Computed values

Ta2AlC MAX phase (P63/mmc); revTPSS; polycrystalline shear modulus G: 132 GPa; Young's modulus of a randomly oriented polycrystal: 326 GPa; Poisson's ratio (polycrystalline average): 0.237; second-order elastic constant C11: 360 GPa; second-order elastic constant C12: 124 GPa; second-order elastic constant C13: 136 GPa; vs lab value: shear modulus = 121 GPa (polycrystal, experiment), Young's modulus = 292 GPa (polycrystal, experiment), Poisson's ratio = 0.2 (211 MAX phase)
rhombohedral arsenic; optB88-vdW; polycrystalline shear modulus G: 24.7 GPa; Young's modulus of a randomly oriented polycrystal: 61.4 GPa; Poisson's ratio (polycrystalline average): 0.243; second-order elastic constant C11: 120 GPa; second-order elastic constant C12: 42.1 GPa; second-order elastic constant C13: 28.9 GPa; vs lab value: Young's modulus = 75.8 GPa, C11 = 130 GPa (trigonal, single crystal, 298 K), C12 = 30.3 GPa (single crystal, ultrasonic pulse echo), C13 = 62.3 GPa (α-As)
ZrW2O8 (P213); rVV10; polycrystalline shear modulus G: 28.5 GPa; Young's modulus of a randomly oriented polycrystal: 77.3 GPa; Poisson's ratio (polycrystalline average): 0.359; second-order elastic constant C11: 141 GPa; second-order elastic constant C12: 66.7 GPa; second-order elastic constant C13: 66.7 GPa; vs lab value: C11 = 127.6 GPa (alpha, cubic, single crystal, 300 K, pulse-echo ultrasound), C12 = 75.5 GPa (0 K, resonant ultrasound)
NZP-type RbTi₂(PO₄)₃; vdW-DF3-opt2; polycrystalline shear modulus G: 57.6 GPa; Young's modulus of a randomly oriented polycrystal: 149 GPa; Poisson's ratio (polycrystalline average): 0.290; second-order elastic constant C11: 164 GPa; second-order elastic constant C12: 66.8 GPa; second-order elastic constant C13: 103 GPa
cubic perovskite potassium nickel trifluoride; r²SCAN+rVV10; polycrystalline shear modulus G: 48.5 GPa; Young's modulus of a randomly oriented polycrystal: 124 GPa; Poisson's ratio (polycrystalline average): 0.280; second-order elastic constant C11: 182 GPa; second-order elastic constant C12: 50.0 GPa; second-order elastic constant C13: 50.0 GPa; vs lab value: shear modulus = 45.6 GPa (perovskite, 298 K, Hill average of measured single-crystal constants, ultrasonic pulse), Poisson's ratio = 0.273 (perovskite, 298 K, Hill average of measured single-crystal constants, ultrasonic pulse)
lutetium nickel borocarbide (I4/mmm, #139); rev-vdW-DF2; polycrystalline shear modulus G: 75.7 GPa; Young's modulus of a randomly oriented polycrystal: 201 GPa; Poisson's ratio (polycrystalline average): 0.329; second-order elastic constant C11: 282 GPa; second-order elastic constant C12: 167 GPa; second-order elastic constant C13: 137 GPa; vs lab value: C11 = 293.9 GPa (77 K, ultrasonic phase method), C12 = 163.4 GPa (77 K, ultrasonic phase method)
griceite (lithium fluoride); rev-vdW-DF2; polycrystalline shear modulus G: 51.9 GPa; Young's modulus of a randomly oriented polycrystal: 125 GPa; Poisson's ratio (polycrystalline average): 0.204; second-order elastic constant C11: 123 GPa; second-order elastic constant C12: 44.0 GPa; second-order elastic constant C13: 44.0 GPa; vs lab value: shear modulus = 49 GPa, Young's modulus = 113 GPa (polycrystal, 298 K), Poisson's ratio = 0.22 (rocksalt, single crystal), C11 = 113.7 GPa (single crystal), C12 = 42 GPa (300 K)
alpha-molybdenum disilicide (I4/mmm, #139); r2SCAN; polycrystalline shear modulus G: 196 GPa; Young's modulus of a randomly oriented polycrystal: 454 GPa; Poisson's ratio (polycrystalline average): 0.156; second-order elastic constant C11: 420 GPa; second-order elastic constant C12: 115 GPa; second-order elastic constant C13: 93.6 GPa; vs lab value: shear modulus = 162.9 GPa (tetragonal, 298 K, sample density 5.966 g/cm3, about 95% dense), Young's modulus = 440 GPa (at room temperature), Poisson's ratio = 0.15 (single crystal, ultrasonic pulse echo at room temperature), C11 = 410 GPa (C11b, single crystal, 0 K values), C12 = 115 GPa (C11b, single crystal, 0 K values), C13 = 87.5 GPa (C11b, single crystal, 0 K values)